PBEsol run on rocksalt PbTe (Fm-3m, No. 225) finished: bulk modulus B0 = 45 GPa; vs experiment: bulk modulus = 45.6 GPa (rock salt, 0 K, ultrasonic wave velocity in single crystal)
EAM (force field) run on PdAl (P213) finished: average volume per atom = 16 Å3/atom